YTe in P-6m2, on the lattice of ZrTe | GGA-PBE | average DOS within approximately ±0.2 eV of the Fermi level: 1.223 states/eV per atom | avg. Fermi velocity v$_{F}$: 2.850 10⁵ m/s
CeB3C3 in R3m, -3% biaxial strain in the (0001) plane | CHGNet 0.3.0 (machine-learned potential) | volume: 9.4 Å³ per atom
NaTi$_{3}$Se$_{6}$ in P$\bar{3}$m1 | DFT-LDA | volume: 20.3 Å³ per atom
MoNiSi in F-43m, on the lattice of TaNiSi | GGA-PBE | softest optical mode frequency at q = 0 (negative if unstable): 218.4 cm⁻¹
silver tantalate (AgTaO$_{3}$) in R$\bar{3}$c | PET-MAD-S 1.6 (machine-learned potential) | volume: 12.0 Å³ per atom; vs measured: AgTaO3 (R3c): volume = 12.10 Å³/atom (diffraction)
monostrontium ruthenate (SrRuO$_{3}$) in I4/mcm | RPBE | average DOS within approximately ±0.2 eV of the Fermi level: 0.418 states/eV per atom | near-E$_{F}$ spin polarization: -43.75 % | maximum local spin moment: 1.325 μ_B; vs measured: SrRuO3 (Pnma): ordered moment = 1.4 μB (for Ru, neutron powder diffraction)
ordered Mg$_{0.5}$Cd$_{0.5}$SnO$_{3}$ in Pmn2$_{1}$, (001) in-plane biaxial strain of +1.5% | GGA-PBEsol | lattice parameter a: 7.948 Å | unit cell dimension b: 5.608 Å | cell parameter along the c axis: 5.302 Å | density ρ: 6.607 g/cc | average distance from each atom to its closest neighbor: 2.091 Å | shortest O–neighbor distance in the first coordination shell: 2.053 Å
Pb2SrInO6 in Fm-3m | SevenNet-l3i5 (machine-learned potential) | volume: 17.1 Å³ per atom
ordered AlAs$_{0.5}$Sb$_{0.5}$ in R3m | GGA-PBEsol | softest optical mode frequency at q = 0 (negative if unstable): 56.91 cm⁻¹
ordered CdSe$_{0.2}$Te$_{0.8}$ in I4/mmm, at 4 GPa | DFT-LDA | volume: 24.3 Å³ per atom
NiPt in P2 | LAK | net spin moment: 0.64 μB/atom; vs measured: Ni0.5Pt0.5 (alloy, Fm-3m): saturation moment per atom = 0.22 μB (average moment per atom)
Ca$_{2}$NI in R$\bar{3}$m | GGA-PBE (remark: without LO-TO splitting) | top zone-centre optical mode: 367 cm⁻¹
FeNiO$_{3}$ in R$\bar{3}$, (10$\bar{1}$0) in-plane biaxial strain of +1% | GGA-PBE | net spin moment: 0.00 μB/atom
wurtzite boron monophosphide | GFN1-xTB (tight binding) | compression modulus: 163 GPa; vs measured: BP (zinc blende, F-43m): bulk modulus = 173 GPa (elastic measurements)
MgZnO2 in P3m1, -2% biaxial strain in the (10-10) plane | PBE+D3 | volume: 12.0 Å³ per atom
Cd$_{4}$SiS$_{6}$ in Cc | GGA-PBEsol | lattice parameter a: 12.27 Å | unit cell dimension b: 7.020 Å | cell parameter along the c axis: 12.29 Å | density ρ: 4.485 g/cc | average distance from each atom to its closest neighbor: 2.338 Å | angle between the a and c axes of the conventional cell: 110.4 deg; vs measured: a = 12.31, b = 7.041, c = 12.336 Å (diffraction structure determination, on the paper's own axes), density = 4.422 g/cm³ (monoclinic, calculated from X-ray cell)
rock-salt NaCl in Fm-3m | GGA-PBE | volume: 23.1 Å³ per atom; vs measured: volume = 22.19 Å³/atom (diffraction)
CaCuP in P6$_{3}$/mmc, +1.5% biaxial (0001) strain at constant perpendicular cell length | r2SCAN meta-GGA | strain energy: 5.513 meV/atom | mean in-plane normal stress in the tension-positive convention: 3.389 GPa
zinc-blende ZnS in F-43m, +3% biaxial strain in the (001) plane | Stillinger-Weber (force field) | softest optical mode frequency at q = 0 (negative if unstable): 459.3 cm⁻¹
TaSbO$_{5}$ in I4mm | PET-OMAD-S (machine-learned potential) (remark: without LO-TO splitting) | top zone-centre optical mode: 990 cm⁻¹
GeSi$_{2}$ in P$\bar{3}$m1, (0001) in-plane biaxial strain of +1.2% | Tersoff (force field) | volume: 21.2 Å³ per atom
Ru3Cu2NiAl6 in Cmmm, -3.6% uniaxial strain along [010] | r2SCAN meta-GGA | volume: 12.7 Å³ per atom
orthorhombic dinickel germanide, (100) in-plane biaxial strain of -2% | GGA-PBE | lattice parameter a: 5.313 Å | unit cell dimension b: 3.755 Å | cell parameter along the c axis: 7.132 Å | density ρ: 8.870 g/cc | average distance from each atom to its closest neighbor: 2.362 Å | shortest Ge–neighbor distance in the first coordination shell: 2.333 Å
ordered Ge$_{0.5}$Si$_{0.5}$C in P$\bar{4}$m2 | PET-OMAD-S (machine-learned potential) | volume: 11.1 Å³ per atom
Al$_{2}$B$_{2}$As$_{3}$P in P$\bar{6}$m2 | PBE+D3(BJ) | heat of formation: 0.40 eV/atom
ordered In$_{0.5}$Ga$_{0.5}$N in P$\bar{4}$m2 | WC | volume: 13.6 Å³ per atom
CaCdGeP$_{2}$ in P6$_{3}$mc, under uniaxial strain of +2% in the [11$\bar{2}$0] direction | GGA-PBEsol | volume: 22.7 Å³ per atom
ZrCuGa$_{2}$ in P4/nmm | PET-MAD-S 1.6 (machine-learned potential) | volume: 16.7 Å³ per atom
Sc2GeHfO7 in Cm, +2% biaxial strain in the (001) plane, other dimensions held | r2SCAN meta-GGA | average distance from each atom to its closest neighbor: 1.894 Å | shortest Ge–neighbor distance in the first coordination shell: 1.737 Å | distance from germanium to the furthest atom in its first coordination sphere: 1.810 Å
ordered PbZr$_{0.5}$Ti$_{0.5}$O$_{3}$ in Amm2 | GGA-PBEsol (remark: doubtful) | average electron effective mass: 0.85 m0
CrVS$_{4}$ in P$\bar{6}$m2, (0001) in-plane biaxial strain of -0.75% | rev-vdW-DF2 | calculated electronic band gap: 0.00 eV
ZrTi2PtSi4 in Pm | PET-OMat-S (machine-learned potential) | heat of formation: -0.63 eV/atom